TiAl2Ge (space group I4/mmm) by DFT (r2SCAN) => average volume per atom 15.5 Å³/atom
Mn₄Co₃Al (space group No. 229) by DFT (r2SCAN) => average volume per atom 12.1 Å³/atom
Cu₂Cr₂Ti₃Se₈ (space group No. 164) by r²SCAN+rVV10 => average volume per atom 19.7 Å³/atom
BeIn₂At₄ (space group No. 4) by r²SCAN+rVV10 => average volume per atom 38.8 Å³/atom
KAg₂SbSe₄ (space group No. 23) by DFT (PBE) => average volume per atom 30.8 Å³/atom
TmMn₆GaGe₅ (space group No. 119) by DFT (r2SCAN) => average volume per atom 16.0 Å³/atom
RbMnN₂ (space group No. 227) by DFT (PBE) => average volume per atom 16.2 Å³/atom
Tl3VSe4 (space group I-43m) by DFT (r2SCAN) => average volume per atom 29.9 Å³/atom
Hf₂TiB₄ (space group No. 71) by DFT (r2SCAN) => average volume per atom 11.1 Å³/atom
SrEuNb2O6 (space group Fm-3m) by DFT (r2SCAN) => average volume per atom 13.1 Å³/atom
CsPtTl (space group No. 194) by DFT (PBE) => average volume per atom 37.1 Å³/atom
PdBr2 (space group R-3), no spin by r²SCAN+rVV10 => average volume per atom 26.2 Å³/atom [observed: PdBr2 (C2/c): volume 27.39 Å³/atom (diffraction)]
2H-LiNbSe₂ (space group No. 194) by vdW-DF-cx => average volume per atom 17.9 Å³/atom
Ba₂CoSbO₆ (space group No. 127) by r²SCAN+U => average volume per atom 13.5 Å³/atom
Na₃BAs₂ (space group No. 72) by DFT (r2SCAN) => average volume per atom 25.7 Å³/atom
Cu₄SiS₄ (space group No. 121) by hybrid DFT (HSE06) => average volume per atom 17.5 Å³/atom